PBEsol gives TiGeO4 in Pnc2, no. 30 (at the lattice parameters of SnGeO4) (remark: doubtful) a hole mass (harmonic mean over directions) of 1.894 m_e.
MACE-MPA-0 (machine-learned potential) gives Mg2ZnO3 (magnesium zinc oxide) in P-3m1, no. 164 (uniaxial strain ε = +1.6% along [1-100]) a volume of 9.9 Å³ per atom.
SevenNet-0 (machine-learned potential) predicts that Ti4VCrC4 (titanium vanadium chromium carbide) in C2/m, no. 12 has an energy of formation of -0.58 eV per atom.
r2SCAN+D3(BJ) gives ZrTaSnSe6 in P3m1 (-0.5% uniaxial strain along [11-20]) a calculated band gap of 0.00 eV.
WC predicts that CoGe2 (cobalt germanide) in P-3m1, no. 164 (under 4 GPa pressure) has a density of states within about 0.2 eV of the Fermi level of 0.609 states/eV per atom and a mean Fermi velocity of 3.989 10⁵ m/s.
vdW-DF-C09 gives SbVTe4 in P63/mmc, no. 194 (remark: doubtful: it includes the strain energy of another functional's geometry) an energy of formation of -0.08 eV per atom.
PBEsol gives Eu2SeTe in R-3m a mean Fermi velocity of 1.445 10⁵ m/s and a largest spin moment on one atom of 6.801 μB.
optB88-vdW predicts that low cristobalite (SiO2) has a calculated smallest direct gap of 5.597 eV. As measured, SiO2 (P42/mnm) has an optical gap of 8.75 eV (single crystal, 290 K, optical absorption threshold).